First-principles data

BaSrTi2O6 in Fm-3m was studied in PBE, where its enthalpy of formation equals -3.08 eV per atom.

Within r²SCAN, PbSnSeTe (11-20) in R3m (slab thickness = 8.8 Å) is found to have an IP of 4.72 eV.

As measured, bulk SiO2 (quartz, P3121) has a band gap of 9.0 eV (approximate). Within PBEsol, α-quartz SiO2 (0001) in P3_221 (slab thickness = 7.3 Å) is found to have a theoretical energy gap of 3.58 eV.

Within MACE-MPA-0 (machine-learned potential), a neutral Ge vacancy (site 4 of 5) in SiGe5N8 in Pm (42-atom cell, from the pure elements) is found to have a formation enthalpy of 8.39 eV.

Within PBEsol+D3(BJ), BaCa2S3 in P-3m1 is found to have a theoretical largest eigenvalue gap in the neighborhood of the Fermi level of 1.924 eV and a theoretical E_LUMO − E_HOMO of 1.924 eV.

Rb2Sb2Al2O7 in P-3m1 was studied in PBE, where its atomic volume equals 19.0 Å3/atom.

A Ti_Bi center in tetragonal BiOI in P4/nmm (on 1 of 8 sublattice sites) was studied in PET-OMat-S+D3(BJ) (machine-learned potential), where its ΔE_sub equals -2.14 eV.

A sheet of CuNi2I6 in C2/m (2 layers) was studied in PBE (remark: not the ground state), where its Fermi-level density of states equals 0.596 states/eV per atom, its spin polarization near E_F equals 57.13 % and its maximum spin magnetic moment on a single atom equals 1.122 Bohr magnetons.

Be3ZnS2Se2 in R3m was studied in PBE+U, where its m_e* equals 0.38 m0.

As measured, MgO (Fm-3m) has an ionisation energy of 6.7 eV (MIES). rock salt MgO (001) (slab thickness = 8.4 Å) was studied in HSE06@PBE, where its IP equals 6.50 eV.

Within r²SCAN, K2Zn6O7 (100) in P4_2/mnm (slab thickness = 10.8 Å) is found to have a γ_surf of 0.77 J m-2.

Within MACE-MPA-0+D3(BJ) (machine-learned potential), a V_N[0] center (site 2 of 4) in Si2GeN4 in P2_1/m (28-atom host supercell, chemical potentials taken from the elemental phases) is found to have a formation enthalpy of 4.06 eV.

Within vdW-DF-cx, Ruddlesden-Popper Ba2ZrO4 in I4/mmm is found to have a theoretical energy gap of 3.00 eV.

The (100) surface of AuCu2Sn in Ama2 (4.4 Å film) was studied in PW91 (remark: doubtful: it includes the strain energy of another functional's geometry), where its γ_surf equals 0.96 J m-2.

The (100) surface of SrCu2S2 in I4/mmm (11.2 Å film) was studied in r2SCAN0, where its theoretical E_g^dir equals 1.850 eV.

zinc blende AlP (110) (slab thickness = 11.7 Å) was studied in PBE+D3(BJ), where its electron affinity equals 4.48 eV.

Experimentally, undoped SnO2 (rutile, P42/mnm) has a band gap of 3.7 eV. A V_O[0] center in rutile SnO2 (simulation box of 24 atoms) was studied in PBE, where its theoretical largest eigenvalue gap in the neighborhood of the Fermi level equals 1.153 eV and its theoretical E_LUMO − E_HOMO equals 1.153 eV.

As measured, LiGaO2 (Pna21) has a volume of 10.75 Å³/atom (diffraction). Within SevenNet-l3i5 (machine-learned potential), LiGaO2 in P4_12_12 is found to have an atomic volume of 11.7 Å3/atom.

As measured, undoped GaAs (cubic, F-43m) has a band gap of 1.42 eV (direct). A V_As[0] center in ZB GaAs (simulation box of 32 atoms) was studied in HSE06, where its theoretical largest eigenvalue gap in the neighborhood of the Fermi level equals 1.042 eV and its theoretical E_LUMO − E_HOMO equals 0.000 eV.

Within PBE, TiTaC2 (11-20) in R-3m (slab thickness = 6.2 Å) is found to have a vacuum work function of 4.04 eV.

Within WC, CsKAgBiI4Br2 in I-4m2 (remark: doubtful: it includes the strain energy of another functional's geometry) is found to have a mixing enthalpy with respect to F-43m CsKAgBiBr6 and F-43m CsKAgBiI6 of 3.134 meV per atom.

A sheet of rhombohedral Bi2Se3 in R-3m (2 layers) was studied in r2SCAN+D3(BJ), where its IP equals 5.78 eV.

A V_Ta[0] center (site 1 of 2) in LuScTa2O8 in C2 (simulation box of 24 atoms) was studied in PBE, where its average outward displacement of the defect's nearest neighbors equals 0.269 Å and its max. displacement of host atoms equals 0.411 Å.

A Zr_In center in InHF2 in P4/mmm (on 1 of 8 sublattice sites) was studied in PBE, where its theoretical largest eigenvalue gap in the neighborhood of the Fermi level equals 1.593 eV and its theoretical E_LUMO − E_HOMO equals 0.000 eV.

Within PBE, Sn substituting for Ga in Al2Ga2SiO8 in C2/m (1 in 4) is found to have a lattice parameter a of 12.34 Å, a unit-cell edge length b of 2.946 Å, a c-axis length of 9.464 Å, a mean dopant–neighbour distance over the 4 closest atoms of 2.044 Å and a ΔV/V (per-atom volumes) of 3.595 %.

A V_P[0] center in Al2NP in Cm (-2.25% biaxial epitaxial strain on (10-10) (ordered-phase indexing), 32-atom simulation cell, elemental phases as reference) was studied in PBE, where its formation enthalpy equals 1.18 eV.

A freestanding sheet of In2Te3 in R-3m (3 layers thick) was studied in PBE+D3(BJ), where its mean NN distance equals 2.932 Å, its z_max − z_min of the atomic positions equals 25.71 Å and its mean interlayer d-spacing equals 9.410 Å.

Within r²SCAN, GaAlBAs3 (11-20) in P3m1 (slab thickness = 5.8 Å) is found to have an electron affinity of 4.23 eV.

A V_Se[0] center in B1 LaSe (32-atom cell, Se-rich growth conditions) was studied in PET-OMat-S (machine-learned potential), where its formation enthalpy equals 4.52 eV.

A sheet of VS2 in P-3m1 (1 layer) was studied in PBE, where its vacuum work function equals 5.42 eV.

Within MACE-MPA-0 (machine-learned potential), the (010) surface of NiAl3 in Pnma (11.0 Å film) is found to have a γ_surf of 1.46 J m-2.

A Se_Te[0] center in MoSeTe in P-6m2 (24-atom host supercell, chemical potentials taken from the elemental phases) was studied in rev-vdW-DF2, where its formation enthalpy equals -0.72 eV.